First-principles data

Hf1 Mg1 Pd1 Zr1 in P4mm
functional: r²SCAN
shear modulus: 46.6 GPa
Young's modulus: 120 GPa
Poisson ratio: 0.29
density: 8.34 g/cm³
hydrostatic bulk modulus: 91.6 GPa
universal anisotropy index: 0.85

3R-NbS$_2$ in R3m
functional: r2SCAN+rVV10
shear modulus: 30.7 GPa
Young's modulus: 76.7 GPa
Poisson ratio: 0.25
density: 4.40 g/cm³
hydrostatic bulk modulus: 37.4 GPa
universal anisotropy index: 5.7
lab value: density 4.4 g/cm³ (rhombohedral, 298 K), bulk modulus 57 GPa (3-layer polytype, powder X-ray diffraction in a diamond anvil cell to 14 GPa)

Co1 O14 S2 Sm2 Te2 in P-1
functional: r2SCAN+U
shear modulus: 24.7 GPa
Young's modulus: 62.8 GPa
Poisson ratio: 0.27
density: 5.05 g/cm³
hydrostatic bulk modulus: 37.5 GPa
universal anisotropy index: 3.3

In1 S1 Sc3 in Pm-3m
functional: r²SCAN
shear modulus: 51.8 GPa
Young's modulus: 128 GPa
Poisson ratio: 0.24
density: 4.22 g/cm³
hydrostatic bulk modulus: 81.4 GPa
universal anisotropy index: 1.3

Mo2 Nb4 Ti3 in C2/m
functional: r²SCAN
shear modulus: 36.5 GPa
Young's modulus: 102 GPa
Poisson ratio: 0.40
density: 7.66 g/cm³
hydrostatic bulk modulus: 162 GPa
universal anisotropy index: 1.0

Mg3 Nb1 Rh4 in I4/mmm
functional: r²SCAN
shear modulus: 78.7 GPa
Young's modulus: 202 GPa
Poisson ratio: 0.28
density: 8.01 g/cm³
hydrostatic bulk modulus: 154 GPa
universal anisotropy index: 0.04

Al4 Pd8 Y1 in I4/mmm
functional: r²SCAN
shear modulus: 53.9 GPa
Young's modulus: 144 GPa
Poisson ratio: 0.34
density: 8.56 g/cm³
hydrostatic bulk modulus: 150 GPa
universal anisotropy index: 0.47

Fe1 Ge4 La2 Pt3 in P-4m2
functional: r²SCAN
shear modulus: 39.0 GPa
Young's modulus: 106 GPa
Poisson ratio: 0.36
density: 10.4 g/cm³
hydrostatic bulk modulus: 127 GPa
universal anisotropy index: 0.99

Au1 Ba1 Ge1 Sn2 in I4mm
functional: r²SCAN
shear modulus: 30.3 GPa
Young's modulus: 77.9 GPa
Poisson ratio: 0.28
density: 8.09 g/cm³
hydrostatic bulk modulus: 60.1 GPa
universal anisotropy index: 0.14

Cu1 Pt3 Y2 in P6$_3$/mmc
functional: r²SCAN
shear modulus: 64.0 GPa
Young's modulus: 169 GPa
Poisson ratio: 0.32
density: 12.7 g/cm³
hydrostatic bulk modulus: 156 GPa
universal anisotropy index: 0.59

Cu2 Hg1 Se2 Si1 Te2 in C2
functional: r2SCAN+rVV10
shear modulus: 24.2 GPa
Young's modulus: 64.4 GPa
Poisson ratio: 0.33
density: 6.44 g/cm³
hydrostatic bulk modulus: 62.5 GPa
universal anisotropy index: 0.94

Ni2 Zn1 Zr2 in Immm
functional: r²SCAN
shear modulus: 52.2 GPa
Young's modulus: 140 GPa
Poisson ratio: 0.34
density: 7.66 g/cm³
hydrostatic bulk modulus: 147 GPa
universal anisotropy index: 0.32

Co2 Ge3 Se3 in R-3
functional: r²SCAN
shear modulus: 79.6 GPa
Young's modulus: 191 GPa
Poisson ratio: 0.20
density: 6.67 g/cm³
hydrostatic bulk modulus: 106 GPa
universal anisotropy index: 0.09
lab value: CoGe1.5Se1.5 (alloy, cubic): density 6.62 g/cm³ (directly measured density)

In2 La2 Pd3 Rh1 in P3m1
functional: r²SCAN
shear modulus: 29.5 GPa
Young's modulus: 79.5 GPa
Poisson ratio: 0.35
density: 8.83 g/cm³
hydrostatic bulk modulus: 86.1 GPa
universal anisotropy index: 0.14

Ca3 Cu2 Ga7 in R-3m
functional: r²SCAN
shear modulus: 44.3 GPa
Young's modulus: 109 GPa
Poisson ratio: 0.23
density: 5.52 g/cm³
hydrostatic bulk modulus: 68.4 GPa
universal anisotropy index: 0.06

LaY3Ag2 in P4/mmm
functional: r²SCAN
shear modulus: 23.6 GPa
Young's modulus: 60.7 GPa
Poisson ratio: 0.29
density: 6.20 g/cm³
hydrostatic bulk modulus: 47.3 GPa
universal anisotropy index: 0.28

As1 Ca1 N1 Sr2 in P4/mmm
functional: r2SCAN+rVV10
shear modulus: 47.5 GPa
Young's modulus: 112 GPa
Poisson ratio: 0.18
density: 4.14 g/cm³
hydrostatic bulk modulus: 57.9 GPa
universal anisotropy index: 0.17

Ba1 Ca1 Ge2 Ni3 in Pmma
functional: r²SCAN
shear modulus: 35.2 GPa
Young's modulus: 89.4 GPa
Poisson ratio: 0.27
density: 5.91 g/cm³
hydrostatic bulk modulus: 61.7 GPa
universal anisotropy index: 1.5

ScIn(AsO4)2 in I-4m2
functional: r²SCAN
shear modulus: 68.8 GPa
Young's modulus: 180 GPa
Poisson ratio: 0.31
density: 5.13 g/cm³
hydrostatic bulk modulus: 151 GPa
universal anisotropy index: 1.1

Ca3Ag2In in Cmmm
functional: r²SCAN
shear modulus: 20.5 GPa
Young's modulus: 52.5 GPa
Poisson ratio: 0.28
density: 4.78 g/cm³
hydrostatic bulk modulus: 39.9 GPa
universal anisotropy index: 0.73

MgZrRuRh in P4mm
functional: r²SCAN
shear modulus: 70.9 GPa
Young's modulus: 184 GPa
Poisson ratio: 0.30
density: 8.20 g/cm³
hydrostatic bulk modulus: 151 GPa
universal anisotropy index: 0.18

P1 Rh2 Sr8 in C2/m
functional: r²SCAN
shear modulus: 10.6 GPa
Young's modulus: 27.6 GPa
Poisson ratio: 0.30
density: 3.55 g/cm³
hydrostatic bulk modulus: 23.0 GPa
universal anisotropy index: 1.0

C$_{10}$H$_{20}$CdN$_{10}$O$_{10}$ in P-1
functional: r2SCAN+rVV10
shear modulus: 7.4 GPa
Young's modulus: 20.2 GPa
Poisson ratio: 0.37
density: 1.97 g/cm³
hydrostatic bulk modulus: 20.9 GPa
universal anisotropy index: 9.3

Bi1 Y2 in I4/mmm
functional: r2SCAN+rVV10
shear modulus: 33.1 GPa
Young's modulus: 83.0 GPa
Poisson ratio: 0.25
density: 7.30 g/cm³
hydrostatic bulk modulus: 55.2 GPa
universal anisotropy index: 0.40

Ba2 O3 Zn1 in C2/c
functional: r²SCAN
shear modulus: 36.7 GPa
Young's modulus: 95.9 GPa
Poisson ratio: 0.31
density: 6.17 g/cm³
hydrostatic bulk modulus: 80.9 GPa
universal anisotropy index: 0.47

Ga8 Pt6 Si1 in R-3
functional: r²SCAN
shear modulus: 46.0 GPa
Young's modulus: 126 GPa
Poisson ratio: 0.37
density: 12 g/cm³
hydrostatic bulk modulus: 155 GPa
universal anisotropy index: 0.12

Dy1 Pd1 Zn1 in P-62m
functional: r²SCAN
shear modulus: 26.3 GPa
Young's modulus: 72.6 GPa
Poisson ratio: 0.38
density: 9.60 g/cm³
hydrostatic bulk modulus: 98.2 GPa
universal anisotropy index: 0.24

Ni1 Pt6 Sc1 in P4/mmm
functional: r²SCAN
shear modulus: 91.6 GPa
Young's modulus: 242 GPa
Poisson ratio: 0.32
density: 17.5 g/cm³
hydrostatic bulk modulus: 226 GPa
universal anisotropy index: 0.30

Ca1 Pt1 Zr1 in P4/nmm
functional: r²SCAN
shear modulus: 26.0 GPa
Young's modulus: 69.6 GPa
Poisson ratio: 0.34
density: 7.05 g/cm³
hydrostatic bulk modulus: 71.1 GPa
universal anisotropy index: 0.39

Al4 Pt3 Rh1 in R3
functional: r²SCAN
shear modulus: 71.1 GPa
Young's modulus: 191 GPa
Poisson ratio: 0.34
density: 11.5 g/cm³
hydrostatic bulk modulus: 201 GPa
universal anisotropy index: 0.01

NbVGeC in P-3m1
functional: r²SCAN
shear modulus: 101 GPa
Young's modulus: 258 GPa
Poisson ratio: 0.28
density: 7.25 g/cm³
hydrostatic bulk modulus: 194 GPa
universal anisotropy index: 0.79

Co1 Ti2 V2 in I4/mmm
functional: r²SCAN
shear modulus: 63.4 GPa
Young's modulus: 168 GPa
Poisson ratio: 0.32
density: 6.12 g/cm³
hydrostatic bulk modulus: 158 GPa
universal anisotropy index: 0.22